Calculated properties

Task: estimate the r²SCAN+rVV10 result for Bi1 Cu1 Sn1 [I4mm].
Answer: density of states within about 0.2 eV of the Fermi energy 0.411 states/eV per atom

Task: estimate the PBEsol result for NaTiSe4 [P21/c] (+3% biaxial strain in the (010) plane) (remark: without LO-TO splitting).
Answer: highest Γ-point phonon frequency 328 1/cm

Task: estimate the PET-OMat-S (machine-learned potential) result for Al1 Ni4 Ti2 Zn1 [P-3m1] (-3.6% axial strain in the [1-100] direction).
Answer: E_strained − E_unstrained 9.568 meV/atom and σ (uniaxial, tension positive) -6.573 GPa

Task: estimate the MS2 result for Hf1 O4 Sn1 [P-4m2].
Answer: direction-averaged hole mass mh (harmonic mean) 1.509 m_0

Q: What does r2SCAN give for Al4 Co3 Cu1 [P2/m] (+3.6% axial strain in the [001] direction)?
A: The first-shell Co bond distance (max.) is 2.946 Å and the average Poisson strain is -0.689 %.

Task: estimate the rev-vdW-DF2 result for O2 S1 [Aea2].
Answer: median optical transition energy 8.477 eV

Q: What does PET-OMat-S (machine-learned potential) give for L12 NbRu3 (-2.4% axial strain in the [110] direction)?
A: The V/N is 14.7 Å3/atom.

Q: What does HSE06 give for Cu3N [Pm-3m] (+3.6% shear strain between [001] and [110])?
A: The computed energy band gap is 0.86 eV.
In experiments on unstrained Cu3N (anti-ReO3, Pm-3m), the optical gap is 1.92 eV (UV-vis absorption).

Q: What does r²SCAN+D3(BJ)-ATM give for Al1 Cu4 Sc5 [P4/mmm] (+4.5% axial strain in the [100] direction)?
A: The density of states within about 0.2 eV of the Fermi energy is 0.656 states/eV per atom.

Task: estimate the EAM (force field) result for Co1 Ta3 W2 [Cmmm].
Answer: lowest zone-centre optic mode frequency (negative when imaginary) 63.90 1/cm

Q: What does r2SCAN give for Cr1 Fe2 Ni5 [I4/mmm] (biaxially strained by -1% in the (001) plane) (remark: doubtful: it relaxed to a cell whose proportions differ from the given one's by over 8%)?
A: The magnetic moment is 1.63 μB per atom.

Q: What does PBEsol give for Be1 Cd3 S2 Te2 [R3m]?
A: The Voigt–Reuss–Hill shear modulus is 17.96 GPa, the modulus of elasticity (Hill average) is 48.44 GPa, the elastic stiffness constant C11 is 79.06 GPa, the elastic stiffness constant C12 is 37.93 GPa, the elastic stiffness constant C13 is 36.82 GPa and the elastic stiffness constant C33 is 101.2 GPa.

Task: estimate the optB88-vdW result for Bi2 Ca1 Mg1 Rb2 [P-4m2].
Answer: elastic stiffness constant C13 12.41 GPa, elastic stiffness constant C33 31.89 GPa, elastic stiffness constant C44 8.13 GPa, polycrystalline Poisson's ratio ν (Hill average) 0.264, vL (polycrystal) 2.738 km s⁻¹ and S-wave velocity of the polycrystalline material 1.552 km s⁻¹

Q: What does r2SCAN give for AgZn2GaO4 [Fmm2]?
A: The V/N is 12.7 Å3/atom.

Task: estimate the HSE06+D3(BJ) result for Nb1 S4 Se4 W3 [Imm2].
Answer: heat of formation -0.88 eV per atom

Task: estimate the r2SCAN result for Ag3 Co4 [I4/mmm] (remark: doubtful: it relaxed to a cell whose proportions differ from the given one's by over 8%).
Answer: density of states within about 0.2 eV of the Fermi energy 0.612 states/eV per atom, spin polarization near the Fermi level -57.92 % and maximum spin magnetic moment on a single atom 2.027 Bohr magnetons

Q: What does r²SCAN+D3(BJ) give for Pt2 Se6 Sn1 [C2/m]?
A: The direction-averaged hole mass mh (harmonic mean) is 0.479 m_0.

Q: What does PBEsol give for ordered Zn0.75Hg0.25S [Pmm2]?
A: The heat of formation is -0.64 eV per atom.

Q: What does r²SCAN-L give for Na4Y2ScInS8 [C2/m] (remark: doubtful: it includes the strain energy of another functional's geometry)?
A: The heat of formation is -1.79 eV per atom.

Q: What does r2SCAN give for Ba2IrScO6 [Fm-3m]?
A: The bulk modulus K is 164 GPa.

Q: What does LDA give for Sc3CoMn2 [P4/mmm]?
A: The density of states within about 0.2 eV of the Fermi energy is 1.208 states/eV per atom, the spin polarization near the Fermi level is -58.45 %, the maximum spin magnetic moment on a single atom is 2.061 Bohr magnetons, the E_MCA (positive: easy axis, negative: easy plane) is 0.040 meV/atom, the uniaxial magnetocrystalline anisotropy constant Ku (positive for easy axis) is 0.415 MJ/m³ and the orbital magnetic moment μL of the most magnetic species is 0.039 Bohr magnetons.

Task: estimate the PBEsol result for L12 PuAl3.
Answer: a-axis length 4.208 Å, calculated density 7.245 g/cm^3, avg. NN distance rNN 2.975 Å, minimum first-shell coordination distance d_min of Al 2.975 Å and first-shell Al bond distance (max.) 2.975 Å
In experiments on it, a = 4.262 Å (Cu3Au type) and the density is 6.862 g/cm³ (cubic, form stable above 1483 K, X-ray density).

Q: What does HSE06 give for Au1 Cu2 In2 Ni1 Ti2 [P-4m2] (remark: without LO-TO splitting)?
A: The highest Γ-point phonon frequency is 253 1/cm.

Task: estimate the HSE06 result for Cu4 Rh1 Ta1 [F-43m].
Answer: heat of formation -0.12 eV per atom

Task: estimate the PET-OMAD-S (machine-learned potential) result for Al4 As1 N1 P2 [Pm].
Answer: bulk modulus K 93 GPa

Q: What does r²SCAN+SOC give for In3 Pu1 [P4/mmm] (remark: not the ground state)?
A: The magnetic moment is 0.00 μB per atom.

Q: What does MACE-MPA-0 (machine-learned potential) give for Au1 In1 [Pnma] (+3.6% [100] uniaxial strain, lateral dimensions fixed)?
A: The E_strained − E_unstrained is 6.238 meV/atom and the σ (uniaxial, tension positive) is 2.390 GPa.

Task: estimate the HSE06 result for O7 Sn2 Ta2 [C2/m] (biaxially strained by +3% in the (001) plane).
Answer: computed lowest direct bandgap 2.911 eV

Task: estimate the optB88-vdW result for Co1 Cu1 Ni1 [P3m1] (pressure: 12 GPa).
Answer: density of states within about 0.2 eV of the Fermi energy 0.987 states/eV per atom, Fermi-surface average of vF 3.156 10⁵ m/s, spin polarization near the Fermi level -64.35 % and maximum spin magnetic moment on a single atom 1.446 Bohr magnetons

Q: What does r2SCAN give for an isolated sheet of Ge1 S2 Se2 Sn1?
A: The E_vac − E_VBM is 6.41 eV.

Q: What does r²SCAN+rVV10 give for C18H10F2N2O4 [P-1] (pressure: 2 GPa)?
A: The V/N is 8.9 Å3/atom.
When C18H10F2N2O4 (P-1) at ambient pressure is measured, the volume is 10.92 Å³/atom (293 K, diffraction).

Q: What does r²SCAN+rVV10 give for ordered Zr0.5Ti0.5O2 [P-421m] (+2% [001] uniaxial strain, lateral dimensions fixed) (remark: doubtful)?
A: The electron band mass is 4.99 m_0.